{"compound": "Ti3V3C4", "space_group": "P3m1, trigonal", "method": "DFT-r2SCAN", "density of states N(E) averaged over approximately EF ± 0.2 eV [states/eV per atom]": 0.398, "spin polarization near the Fermi level [%]": 25.38, "largest on-site spin moment [μ_B]": 0.711}
{"compound": "BiNbO4", "space_group": "P-4m2, tetragonal", "method": "DFT-PBEsol", "volume [Å³ per atom]": 12, "experiment": "BiNbO4 (P-1): volume = 13.55 Å³/atom (diffraction)"}
{"compound": "GaSc4InN6", "space_group": "C2/m, monoclinic", "method": "PET-OMAD-S (machine-learned potential)", "volume [Å³ per atom]": 11}
{"compound": "spinel CdAl2S4", "space_group": "Fd-3m, cubic", "method": "optB88-vdW", "formation energy [eV per atom]": -1.2}